r2SCAN+rVV10 run on Ag1 K2 Se4 V1 (Fddd), Vac_Ag⁰ center, Ag-rich conditions finished: defect formation energy = 1.2 eV
DFT-HSE06 run on Ca2 N2 Zn1 (I4/mmm) finished: calculated lowest direct bandgap = 1.96 eV; vs expt.: smallest direct gap 1.9 eV (crystalline Ca2 N2 Zn1, powder)
DFT-r2SCAN run on SnSeS (P21/c) finished: r2SCAN high-frequency relative permittivity = 5.84
r2SCAN+rVV10 run on La5 Ru1 Sn2 (010) (Pbam) finished: E_surf = 1.0 J/m^2
QSGW with the vertex run on Zn2AsI (I-42d) finished: vertex-corrected QSGW band gap = 2.67 eV, minimum vertical gap E_g,dir at the vertex-corrected QSGW level = 2.67 eV
DFT-r2SCAN run on Co1 Ga1 Mn1 (P3m1) finished: average formation energy E_f for a vacancy set = 0.48 eV
r2SCAN+U run on Ni5O8 (R-3m) finished: shear modulus = 75 GPa, elastic modulus (E) = 189 GPa
DFT-r2SCAN run on Bi2 Co1 Ti4 (I4/mcm) finished: shear modulus = 55 GPa, elastic modulus (E) = 137 GPa
DFT-r2SCAN run on Cd1 Ge1 Li1 (P2₁/c) finished: shear modulus = 21 GPa, elastic modulus (E) = 53 GPa
RPBE run on Pt6 Si5 (100) (P2₁/m) finished: E_ads of CO (RPBE) = -1.15 eV
DFT-HSE06 run on Ca7 N6 Sn1 (Ibam) finished: calculated lowest direct bandgap = 2.20 eV
r2SCAN+rVV10 run on Cd1 Mg5 S6 (C2/m) finished: density = 3.28 g/cm^3, energy relative to competing phases = 19 meV atom⁻¹, cohesive energy per atom = 3.93 eV per atom
r2SCAN+U run on Mo1 Na3 O4 (Pmn2₁) (remark: the magnetic order is undecided) finished: largest atomic magnetic moment = 0.44 μ_B, magnetic polarization J = 0.09 T, energy advantage of parallel spin alignment over the best alternative arrangement = 0.0 meV per magnetic atom
DFT-r2SCAN run on C3 N1 Ta6 (R3) finished: mean atomic volume = 13 Å3/atom
band alignment in G0W0 (on r2SCAN's bands) run on Tb(SeO3)I (Pnma), (010) surface (remark: 4f levels left out) finished: ionisation energy of the most stable surface (G₀W₀) = 8.16 eV, EA (G0W0, most stable surface) = 2.47 eV
DFT-r2SCAN run on NdCoSi (P4/nmm) finished: density = 6.72 g/cm^3, energy relative to competing phases = -59 meV atom⁻¹, DOS at the Fermi level = 0.32 per eV per atom